| crystal | symmetry | method | mean atomic volume [Å3/atom] | experimental value |
|---|---|---|---|---|
| NaBaAlWO₆ | P4/nmm, #129 | r²SCAN | 11.6 | - |
| V₂WO₇ | P2₁/c, #14 | r2SCAN+U+rVV10 | 10.5 | - |
| TiW₂Co | Fm3̄m, #225 | PBEsol | 14.1 | - |
| CoWO₃(SeO₄) | Pmn2₁, #31 | r2SCAN+U+rVV10 | 12.7 | - |
| ZrGe₂N₄ | P3̄m1, #164 | r²SCAN | 12.2 | - |
| InTaN | Cmc2₁, #36 | r²SCAN | 16.1 | - |
| HgBe₃O₄ | I4̄m2, #119 | r2SCAN+rVV10 | 9.2 | - |
| TiV2O6 | P21/m | r²SCAN | 9.8 | - |
| MnFe₂IrO₆ | P1̄, #2 | r2SCAN+U | 10.7 | - |
| VAs | P6₃/mmc, #194 | r2SCAN+rVV10 | 16.2 | - |
| Sc₂Si₂N₄Se | Pmn2₁, #31 | r2SCAN+rVV10 | 13.2 | - |
| Ta₂VN₅ | Pnma, #62 | r²SCAN | 11.1 | - |
| Ga2SnO3 | Pm | r2SCAN+rVV10 | 13.5 | - |
| CuGe2O5 | C2/m | r²SCAN | 9.7 | - |
| CuAlSn₂O₆ | Pc, #7 | r2SCAN+rVV10 | 12.4 | - |
| CsCr3O8 | P-3 | r2SCAN+U | 16.4 | CsCr3O8 (Pnma): volume 15.12 Å³/atom (diffraction) |